DFT results

Crystal, Space group, Case, experiment, Functional, Remark, Result
AuBe5-type Ni5U, -, biaxially strained by +1% in the (001) plane, -, B3LYP+SOC, -, cell volume per atom 13.2 A^3/atom
Ga2IrSc5, "I4/mmm, no. 139", -, -, MACE-MPA-0 (machine-learned potential), -, cell volume per atom 19.3 A^3/atom
ordered W0.5Mo0.5Se2, "Amm2, no. 38", -, "W0.5Mo0.5Se2 (monolayer, P63/mmc): optical gap = 1.57 eV (monolayer, 300 K, photoluminescence)", r²SCAN+D3(BJ), -, computed electronic band gap 1.03 eV
C3FBrTe3, "P21/c, no. 14", P = 4 GPa, -, HSE06+D3, -, computed electronic band gap 0.90 eV
CoPt2Cu5, I4/mmm, -, -, GGA-PBEsol, -, cell volume per atom 12.2 A^3/atom
TiCrAs2, Pmc21, -, -, r²SCAN, doubtful, magnetization M 0.77 μ_B/atom
GaSc2YC, "P4/mmm, no. 123", in the YSc2AlC lattice, -, DFT-LDA, -, electronic density of states near the Fermi level (within about 0.2 eV) 0.287 states/eV per atom
La2BaO4, "Fd-3m, no. 227", -, -, r²SCAN, -, formation energy from the elements -3.48 eV atom⁻¹
Mo2WTaS8, "Cm, no. 8", biaxially strained by -1.2% in the (100) plane, -, GFN1-xTB (tight binding), -, cell volume per atom 16.8 A^3/atom
Ag3Ca3As2Sb, "P-62m, no. 189", -, -, MACE-MPA-0 (machine-learned potential), -, cell volume per atom 22.9 A^3/atom
Al2CoRh, "Pm-3m, no. 221", -, -, PET-OMat-S (machine-learned potential), -, modulus of rigidity (Hill average) 93.33 GPa; VRH-averaged elastic modulus E 238.7 GPa; ω_max(Γ) of the simulation cell 389.4 cm-1; total-energy difference E − E(ordered Fm-3m) -10.65 meV atom⁻¹; ν (Hill average) 0.279; polycrystalline longitudinal sound velocity 6.543 km/s
Mg3GeS2Se2, "Cmmm, no. 65", -, -, r²SCAN, -, optical absorption threshold at 10 per micron 2.576 eV; optical reflectance for 589 nm light 29.59 %; real refractive index (589 nm) 3.386; 589 nm extinction coefficient 0.017; real refractive index (193 nm) 2.109; 193 nm extinction coefficient 2.089
HT-CuCN, -, in the AgCN lattice, -, r²SCAN+D3(BJ), -, single-crystal elastic constant C13 -3.98 GPa; single-crystal elastic constant C33 122.4 GPa; single-crystal elastic constant C44 14.48 GPa; ν (Hill average) 0.010
GaCoAu4, "Cmmm, no. 65", -, -, GGA-PBEsol, -, electronic density of states near the Fermi level (within about 0.2 eV) 0.753 states/eV per atom; spin polarization near E_F -48.24 %; modulus of rigidity (Hill average) 27.10 GPa; VRH-averaged elastic modulus E 76.99 GPa; maximum site-projected spin moment 1.346 μ_B; ν (Hill average) 0.421
Mo2ZrVSe8, Pmm2, -, -, r²SCAN, -, electronic density of states near the Fermi level (within about 0.4 eV) 0.431 states/eV per atom; spin polarization near E_F -10.67 %; maximum site-projected spin moment 0.976 μ_B
ordered CdGe0.5Si0.5As2, "I-42m, no. 121", -, -, HSE, doubtful: it includes the strain energy of another functional's geometry, formation energy from the elements -0.10 eV atom⁻¹
A15 PdV3, -, -, a = 4.828 Å (A15), r²SCAN, -, density 7.851 g/cm3; mean nearest-neighbour (NN) spacing 2.464 Å; unit cell dimension a 4.787 Å; Pd-site bond length averaged over the 12 nearest neighbours 2.676 Å
Pb2AlBiO6, I4/m, -, -, GGA-PBEsol, -, cell volume per atom 12.8 A^3/atom
NbCr2TiO8, "C222, no. 21", -, -, HSE, -, magnetization M 0.42 μ_B/atom
PdEr2BaO5, "Immm, no. 71", -, -, HSEsol, -, maximum site-projected spin moment 2.971 μ_B
C6H3F3, "C2/c, no. 15", -, -, r²SCAN+D3(BJ), -, shortest center-to-vertex distance in the H coordination polyhedron 1.079 Å; longest center-to-vertex distance in the H coordination polyhedron 1.081 Å
Y2C3N6, R-3c, +3.6% biaxial strain in the (0001) plane, -, HSE, -, unit cell dimension a 6.691 Å; lattice parameter c 29.07 Å; density 2.633 g/cm3; mean nearest-neighbour (NN) spacing 1.430 Å; shortest center-to-vertex distance in the Y coordination polyhedron 2.365 Å; longest center-to-vertex distance in the Y coordination polyhedron 2.418 Å
Ir4Rh4Zn4Al3In, P-42m, -, -, GGA-PBEsol, doubtful, electronic density of states near the Fermi level (within about 0.4 eV) 0.329 states/eV per atom
NiCo5MoTa, "P4/mmm, no. 123", -, -, DFT-LDA, -, electronic density of states near the Fermi level (within about 0.2 eV) 0.918 states/eV per atom; maximum site-projected spin moment 0.000 μ_B
Cd2Zn2Se3Te, C2, +1% biaxial strain in the (001) plane, -, GGA-PBEsol, -, cell volume per atom 26.7 A^3/atom
ScAlCl6, -, sheet, -, r²SCAN, -, VBM depth below vacuum 8.42 eV
Y4Ir7Ge6, Im-3m, -, -, GGA-PBEsol, -, formation energy from the elements -0.90 eV atom⁻¹
V2Cu5Ni, P-4m2, -, -, GGA-PBEsol, -, cell volume per atom 11.6 A^3/atom
C2H9N11O8, "C2/c, no. 15", -, -, r²SCAN+D3(BJ), -, lowest zone-centre optic mode frequency (negative when imaginary) 31.98 cm-1
Co3Ni2Cu2, C2/m, -, -, PBEsol+DMFT, -, largest screened d-shell local moment in the paramagnetic phase 0.932 μ_B; instantaneous d-shell moment (maximum over sites) 1.638 μ_B; quasiparticle mass enhancement 2.325
ZrTi2Se5Te, "P3m1, no. 156", "+3% (0001) biaxial strain, out-of-plane dimension fixed", -, r²SCAN, "doubtful: the average over energy may be far from the value at the Fermi level itself, and can even change the other way", electronic density of states near the Fermi level (within about 0.2 eV) 0.221 states/eV per atom
NaHg2GaS4, I-42m, +1.5% biaxial strain in the (001) plane, -, SOGGA, -, electron effective mass m* 0.11 mₑ